First-principles data

| crystal | space group | system | method | remark | result | measured |
|---|---|---|---|---|---|---|
| MgMn₂Cl₆ | #12 | - | hybrid DFT (HSE06) | not the ground state | theoretical VBM–CBM gap 4.65 eV | - |
| C₁₄H₁₂N₂O₄ | #2 | biaxial ε_∥ = -1.6%, (001) plane | rVV10 | doubtful: the cell isn't fully relaxed | average volume per atom 9.2 Å³ per atom | unstrained C14H12N2O4 (P-1): volume 9.58 Å³/atom (150 K, diffraction) |
| FeCl2 | R-3m | - | r2SCAN+rVV10 | - | theoretical VBM–CBM gap 0.00 eV | - |
| CO2 | Pa-3 | at 6 GPa | GW (G0W0@PBE) | - | theoretical VBM–CBM gap 10.68 eV | - |
| Mg₂Sc₂Hf | #139 | - | OFR2 | - | average volume per atom 22.6 Å³ per atom | - |
| Al₃B₄P₅As₂ | #44 | - | r2SCAN+rVV10 | doubtful: the gap is so narrow that the bands may be crossed or inverted | theoretical E_g (direct) 0.053 eV | - |
| wurtzite zinc telluride | #186 | biaxial ε_∥ = -1.5%, (11-20) plane | HSEsol | - | theoretical VBM–CBM gap 2.14 eV | ZnTe (P63mc): band gap 2.3 eV (nanostructure, micro-photoluminescence of single nanowires at room temperature) |
| GaSeBr₇ | #7 | uniaxial [100] strain of -1% | PBEsol0 | - | theoretical VBM–CBM gap 3.80 eV | - |
| Pd₂Fe₃Ni₂ | #160 | - | DFT (r2SCAN) | - | magnetization M 1.57 μB per atom | - |
| LiScRhPt | F-43m | - | PET-MAD-S 1.6 (machine-learned potential) | - | bulk modulus 120 GPa | - |
| aluminium vanadate | #141 | - | MS2 | - | average volume per atom 11.0 Å³ per atom | - |
| SrAgAs | #187 | - | DFT (r2SCAN) | - | electronic density of states near the Fermi level (within about 0.2 eV) 0.117 states/eV per atom; G_Hill 30.27 GPa; Young's modulus E in the Hill approximation 76.70 GPa; C11 124.8 GPa; C12 52.54 GPa; C13 17.52 GPa | - |
| GaAl₄As₂Sb₃ | #119 | biaxial ε_∥ = -0.5%, (001) plane | AK13 | - | hole effective mass m_h* harmonically averaged over directions 0.264 m_e | - |
| Co₃AgNi₄ | #123 | - | DFT (r2SCAN) | - | average volume per atom 11.5 Å³ per atom | - |
| Sn₂HfS₆ | - | nanosheet | MS0 | - | conduction band minimum below the vacuum level 5.48 eV | - |
| CaCd₅As₄ | #164 | - | PET-MAD-S 1.6 (machine-learned potential) | - | lowest q = 0 optical phonon frequency ν_opt (minus sign if imaginary) 32.80 cm⁻¹ | - |